ScBiO3 (#161) by MACE-MPA-0 (machine-learned potential) -> volume 14.2 Å³ per atom [experimental value: ScBiO3 (C2): volume = 13.73 Å³/atom (diffraction)]
W2MoCo (#225), +1.6% uniaxial deformation along [111], cell otherwise fixed by PBEsol -> density of states within about 0.2 eV of the Fermi level 1.019 states/eV per atom, spin polarisation near the Fermi level -16.89 %, largest spin moment on one atom 1.159 μB, energy relative to the unstrained cell 4.948 meV/atom, uniaxial stress, positive in tension 6.861 GPa
high cristobalite (SiO2), +0.5% (111) biaxial strain by PBE0@PBE -> calculated smallest direct gap 7.925 eV [experimental value: unstrained SiO2 (P42/mnm): optical gap = 8.75 eV (single crystal, 290 K, optical absorption threshold)]
Ag2Cu2Al (#160), -0.8% (0001) biaxial strain by EAM (force field) -> volume 15.0 Å³ per atom
Mg3CuO4 (#221), +1% (001) biaxial strain by r2SCAN -> volume 9.3 Å³ per atom
ordered InSe0.5S0.5 (#187), -1% (0001) biaxial strain by r2SCAN+D3(BJ) -> volume 27.7 Å³ per atom
K2TiMoO6 (#123) by r2SCAN -> lattice constant a 3.906 Å, lattice constant c 7.912 Å, density 4.374 g/cm³, mean distance to the nearest neighbour 2.082 Å, shortest distance from O to its first shell of neighbours 1.870 Å, longest distance from O to its first shell of neighbours 2.086 Å
rhombohedral Sb by CHGNet 0.3.0 (machine-learned potential) -> lowest optical phonon at the zone centre (negative if imaginary) 53.21 cm⁻¹
InAlO3 (Cm) by PBEsol -> formation energy -2.25 eV per atom
TaV2MoO6 (#146) by PBEsol -> calculated band gap 0.00 eV
A-type Y2O3 (P-3m1) by PBE -> hole mass (harmonic mean over directions) 0.901 m_e
PbSn4S5 (#139), +1% uniaxial strain parallel to [110] by LDA -> volume 24.0 Å³ per atom
MgAl2 (#227), +1.5% equibiaxial strain in (001), other strain components zero by PBE (remark: without LO-TO splitting) -> highest zone-center phonon frequency 417 cm⁻¹
ZnCrAlO4 (Imma) by PBE+U -> lattice constant a 5.840 Å, lattice constant b 5.917 Å, lattice constant c 8.355 Å
HgSnSTe (#123), P = 1.5 GPa by PBE -> lattice constant a 4.113 Å, lattice constant c 6.268 Å, density 7.500 g/cm³, mean distance to the nearest neighbour 2.909 Å, mean distance from the Hg site to its 6 nearest neighbours 2.984 Å
ZrPtCo5Ge6 (#35) by PET-OMat-S (machine-learned potential) -> volume 13.9 Å³ per atom
α-Ti (#194) by WC -> density of states within about 0.2 eV of the Fermi level 1.063 states/eV per atom, mean Fermi velocity 2.763 10⁵ m/s
CdAgPO4 (Cmcm), -1.5% biaxial strain in the (001) plane by PBEsol -> lattice constant a 5.484 Å, lattice constant b 8.908 Å, lattice constant c 6.991 Å, density 6.131 g/cm³, mean distance to the nearest neighbour 1.757 Å, shortest distance from P to its first shell of neighbours 1.538 Å
In3N2P (Cm), +1.8% shear strain between [001] and [010] by MACE-MPA-0 (machine-learned potential) -> energy relative to the unstrained cell 0.532 meV/atom, shear stress 0.501 GPa
ordered In0.5Al0.5As (#164) by PBEsol -> volume 20.5 Å³ per atom
ordered Ga0.25Al0.75P0.5As0.5 (#6), +0.8% uniaxial strain parallel to [001] by HSE06@PBE -> calculated band gap 2.01 eV
Mg4As2Se (#187) by HSE06+D3(BJ)-ATM -> calculated band gap 1.31 eV
ordered Sn0.5Ge0.5 (#44), +0.5% (001) biaxial strain by PET-OMAD-S (machine-learned potential) -> volume 28.6 Å³ per atom
CoCO3 (#167), +1.5% uniaxial strain parallel to [0001] by HSE06 -> calculated band gap 4.61 eV